compound & space group & system & functional & remark & result & experiment \\
\hline
tetragonal Nb$_{2}$MnO$_{6}$ & #136 & under uniaxial strain of -1.6% in the [110] direction & DFT (PBEsol) & - & lattice parameter a 4.693 angstrom; cell length c 9.279 angstrom; density 5.474 g/cm3; average nearest-neighbor distance ⟨d$_{NN}$⟩ 1.986 angstrom; shortest O nearest-neighbour distance 1.965 angstrom; distance from oxygen to the furthest atom in its first coordination sphere 2.131 angstrom & unstrained Nb2MnO6 (manganocolumbite, Pbcn): density 5.28 g/cm³ \\
Ag2Cu2Al & Immm & -2.4% biaxial strain in the (100) plane & DFT-LDA & - & density of states N(E) averaged over approximately E$_{F}$ ± 0.2 eV 0.273 states/eV per atom & - \\
MgZnSi2N4 & P21 & -0.8% uniaxial strain along [100] & DFT (PBEsol) & - & distance from magnesium to the furthest atom in its first coordination sphere 2.109 angstrom; avg. transverse strain ε$_{T}$ 0.203 % & - \\
BiPd & P63/mmc & +2.4% uniaxial strain along [1-100] & CHGNet 0.3.0 (machine-learned potential) & - & mean atomic volume 23.2 Å³/atom & unstrained BiPd (P63/mmc): volume 22.04 Å³/atom (diffraction) \\
SnSiGeO6 & P2 & - & DFT (PBE) & doubtful & directionally averaged hole effective mass (harmonic mean) 2.716 mₑ & - \\
CoTe & P63/mmc & - & DFT (PBE) & - & density of states N(E) averaged over approximately E$_{F}$ ± 0.2 eV 0.926 states/eV per atom; average Fermi velocity 3.483 10⁵ m/s & - \\
orthorhombic ordered Hf$_{0.25}$Zr$_{0.75}$S$_{2}$ & #38 & - & SevenNet-0 (machine-learned potential) & - & bulk modulus K 116 GPa & - \\
orthorhombic VTa$_{3}$O$_{10}$ & #38 & - & PET-OMAD-S (machine-learned potential) & - & lowest optical phonon frequency at Γ (imaginary shown as negative) -108.6 cm^-1 & - \\
TiSi & Cmmm & - & DFT (r2SCAN) & - & mean atomic volume 14.4 Å³/atom & - \\
cubic SnSrO$_{3}$ & #221 & - & DFT (PBE) & - & effective mass of electrons 0.18 mₑ & - \\
rhombohedral B$_{4}$Si & #166 & - & DFT (r2SCAN) & - & mean atomic volume 9.3 Å³/atom & - \\
rhombohedral ordered In$_{0.5}$Al$_{0.5}$Bi & #166 & same cell size and shape as InAlSb$_{2}$ & DFT-LDA & - & density of states N(E) averaged over approximately E$_{F}$ ± 0.2 eV 0.518 states/eV per atom; average Fermi velocity 9.234 10⁵ m/s & - \\
cubic AuRb & #221 & (001)-plane biaxial strain: +2.25% & RPBE & - & energy difference ΔE with respect to the unstrained lattice 2.534 meV per atom; average of the two in-plane principal stresses (tension taken as positive) 0.437 GPa & - \\
trigonal YScO$_{3}$ & #156 & - & DFT (PBEsol) & - & mean atomic volume 12.1 Å³/atom & - \\
cubic NbGaSr$_{2}$O$_{6}$ & #225 & - & DFT (PBEsol) & - & calculated band gap 3.37 eV & NbGaSr2O6 (I4/m): band gap 3.8 eV (powder, diffuse reflectance) \\
AsTe & F-43m & - & PET-OMAD-S (machine-learned potential) & - & ΔE relative to the B1 phase 499.6 meV per atom & - \\
rhombohedral ordered CdSe$_{0.5}$Te$_{0.5}$ & #160 & at 3 GPa & DFT (PBEsol) & - & lattice parameter a 4.366 angstrom; density 6.085 g/cm3; average nearest-neighbor distance ⟨d$_{NN}$⟩ 2.633 angstrom; mean Cd-site bond distance (CN = 4) 2.676 angstrom & - \\
tetragonal Al$_{2}$Pt & #123 & - & DFT (PBEsol) & - & density 7.927 g/cm3; average nearest-neighbor distance ⟨d$_{NN}$⟩ 2.568 angstrom; lattice parameter a 4.191 angstrom; cell length c 2.970 angstrom; mean Pt-site bond distance (CN = 10) 2.649 angstrom & Al2Pt (Fm-3m): density 7.963 g/cm³ (X-ray) \\
CaZnFe4O8 & R3m & -4.5% uniaxial strain along [1-100], other dimensions held & DFT (PBE) & doubtful: the cells may differ in a second way, such as a distortion that only some of them made, so their differences needn't come from the stated change & magnetic moment per atom 0.52 Bohr magnetons per atom & - \\
Ni & Fm-3m & spins alternating (001) planes & optB88-vdW & - & magnetic moment per atom 0.00 Bohr magnetons per atom & Ni (Fm-3m): saturation moment per atom 0.6 μB (bulk value) \\
Fe3CoB4 & Pm & -3.6% uniaxial strain along [010] & DFT (PBEsol) & - & magnetic moment per atom 0.43 Bohr magnetons per atom & - \\
tetragonal ordered InP$_{0.8}$As$_{0.2}$ & #82 & at 4 GPa & PBE+D3 & - & mean atomic volume 25.3 Å³/atom & - \\
tetragonal FeMoCa$_{2}$Si$_{2}$ & #115 & - & SevenNet-0 (machine-learned potential) & - & bulk modulus K 43 GPa & - \\
orthorhombic ZrO$_{2}$ & #60 & - & DFT-LDA & - & directionally averaged hole effective mass (harmonic mean) 2.454 mₑ & - \\